| Crystal | Symmetry | Theory | Mean atomic volume [Å^3/atom] | expt. |
|---|---|---|---|---|
| RuRhZnSn | No. 216 | PET-OMAD-S (machine-learned potential) | 15 | - |
| CaZn2AlSi | No. 119 | r²SCAN+rVV10 | 18 | - |
| Cu4Rh2TiAl5 | No. 139 | PBEsol | 13 | - |
| Pb8Te | No. 139 | r2SCAN | 31 | - |
| MoW3Cr2Pd2N2 | Fmmm | r2SCAN | 13 | - |
| KCl | - | PBEsol | 30 | volume = 31.08 Å³/atom (298 K, diffraction) |
| Hf3TiMn3Ir | Pmmm | SevenNet-0 (machine-learned potential) | 16 | - |
| RhPt2Bi4 | No. 12 | r2SCAN | 24 | - |
| CsRbAg6Te4 | C2/m | HSE06 | 40 | - |
| Zn5Se2Te3 | No. 44 | SevenNet-l3i5 (machine-learned potential) | 27 | - |
| Ru3Co2Rh3 | No. 25 | MACE-MPA-0 (machine-learned potential) | 13 | - |
| LuAgTe2 | P-3m1 | HSE06 | 28 | - |
| GaCl | C2/m | r²SCAN+D4 | 27 | - |
| IrRhGe4 | No. 141 | r²SCAN+SOC | 17 | - |
| MgHg4Se2S2Te | C2 | r2SCAN | 28 | - |
| ZrTiO4 | No. 51 | PBEsol | 12 | - |
| Rb3NaAu2Sb2 | No. 6 | PBEsol | 34 | - |
| Ni3Ge | No. 59 | PET-OMat-S (machine-learned potential) | 11 | - |
| Sr2In3GaS8 | No. 16 | HSE06 | 26 | - |
| TaNbCrRu | No. 99 | MACE-MPA-0 (machine-learned potential) | 15 | - |
| Pd3PtTe6 | No. 8 | PET-OMat-S (machine-learned potential) | 25 | - |
| Fe8Co2Si | No. 12 | PET-OMat-S (machine-learned potential) | 11 | - |
| BaCu4As2 | No. 166 | r2SCAN | 18 | volume = 18.09 Å³/atom (diffraction) |
| MgZn2 | No. 15 | r2SCAN | 16 | MgZn2 (P63/mmc): volume = 16.23 Å³/atom (diffraction) |
| Cr2AlB2 MAB phase | - | MACE-MPA-0 (machine-learned potential) | 9 | - |
| TaPt2Al5 | No. 69 | PBEsol | 15 | - |
| Ba3MgAg2 | No. 123 | r2SCAN | 37 | - |
| TaMn5Al4 | No. 123 | PBEsol | 13 | - |
| ScHfTaO6 | P42nm | r2SCAN | 12 | - |
| Ni2ZrGe2 | I4/mmm | PBEsol | 14 | - |
| KCuHfS3 | No. 63 | PBEsol | 21 | - |
| NbW | Fd-3m | PBEsol+SOC | 16 | - |